Comparing methods with experiment: electronic dielectric constant

fcc Kr (Fm-3m)
- calculated, r2SCAN+rVV10 shifted to the HSE06 gap: 2.08
- measured: 1.88 (solid, low-frequency optical dielectric constant of bulk solid)

zinc-blende BP (F-43m)
- calculated, DFT-HSE06: 8.35
- calculated, DFT-PBE: 9.159
- calculated, DFT (LDA): 9.178
- calculated, PBE+D4: 9.191
- calculated, DFT-PBEsol: 9.306
- calculated, DFT-r2SCAN: 8.74
- calculated, HSE06+D3: 8.34
- calculated, PBE0: 8.26
- measured: 7.8 (300 K)

2H-PbI2 (P-3m1)
- calculated, DFT-r2SCAN: 5.66
- calculated, r2SCAN+rVV10 shifted to the HSE06 gap: 6.08
- calculated, r2SCAN shifted to the HSE06 gap+SOC: 6.66
- calculated, PBE+D3(BJ): 6.27
- measured: 5.9 (2H, along c)
- measured: 7.2 (single crystal, in the basal plane, 300 K, spectroscopic ellipsometry)
- measured: 6.1 (in the basal plane, infrared reflectivity)

cubic perovskite KMgF3 (Pm-3m)
- calculated, DFT-PBE: 2.05
- calculated, PBEsol+D3(BJ): 2.126
- calculated, DFT (LDA): 2.135
- measured: 2.04 (cubic perovskite)

2H-SiC
- calculated, DFT-PBEsol: 7.144
- calculated, DFT-HSE06: 6.44
- calculated, PBE+D3: 7.056
- calculated, DFT-PBE: 7.075
- calculated, PBEsol+D3(BJ): 7.128
- calculated, r2SCAN shifted to the HSE06 gap: 6.23
- calculated, DFT-r2SCAN: 6.59
- calculated, DFT (LDA): 7.054
- measured: 6.84 (2H, along c)

HfSe2 (P-3m1)
- calculated, DFT-r2SCAN: 10.64
- measured: 8.05 (CdI2 type, in the basal plane, 298 K, infrared reflectance)
- measured: 7.25 (in the basal plane, FTIR micro-reflectance)

M'-DyTaO4
- calculated, r2SCAN shifted to the HSE06 gap: 4.16
- calculated, r2SCAN0: 3.95
- measured: 4.66 (M'-type fergusonite, P2/a, ceramic, 300 K, infrared reflectivity fit)

KNbO3 (Pm-3m)
- calculated, HSE06, on the structure from B3LYP: 5.24
- calculated, B3LYP: 5.3
- calculated, r2SCAN shifted to the HSE06 gap: 5.11
- calculated, DFT-PBE: 6.498
- calculated, DFT-PBEsol: 6.493
- measured: 4.69

BiB3O6 (C2)
- calculated, DFT-r2SCAN: 3.45
- measured: 2.9 (monoclinic, single crystal, along b, 300 K, polarized IR reflectivity)
- measured: 3.3 (monoclinic, single crystal, along c, 300 K, polarized IR reflectivity)

orpiment (As2S3)
- calculated, r2SCAN+rVV10 and r2SCAN: 6.88
- calculated, DFT-r2SCAN: 6.88
- calculated, r2SCAN+rVV10 shifted to the HSE06 gap: 7.21
- calculated, r2SCAN and r2SCAN+rVV10: 6.9
- measured: 7.5

rock-salt MgO
- calculated, r2SCANh: 2.92
- calculated, DFT-PBE: 3.212
- calculated, PBE+D3: 3.2
- calculated, DFT (LDA): 3.18
- calculated, DFT-PBEsol: 3.244
- calculated, DFT-r2SCAN: 3
- calculated, DFT-HSE06: 2.97
- calculated, PBE0: 2.95
- measured: 2.95 (NaCl type, infrared reflectivity oscillator fit)
- measured: 3 (NaCl type)

chalcopyrite CdGeP2 (I-42d)
- calculated, PBE0: 9.58
- calculated, DFT-r2SCAN: 10.8
- calculated, DFT-PBEsol: 12.9
- calculated, r2SCAN with independent particles and r2SCAN's gap, on the r2SCAN structure: 11.1
- calculated, DFT-HSE06: 9.85
- calculated, DFT (LDA): 13
- calculated, r2SCAN with independent particles and HSE06's gap: 10.05
- calculated, r2SCANh: 9.96
- measured: 9.85 (chalcopyrite)